First-principles data

Within r2SCAN+rVV10, Hg2ReO5 (space group P-1) is found to have an atomic volume of 17.3 Å3/atom.
tetragonal lanthanum vanadate was studied in r2SCAN, where its atomic volume equals 15.2 Å3/atom. As measured, LaVO4 (P21/c) has a volume of 13.91 Å³/atom (diffraction).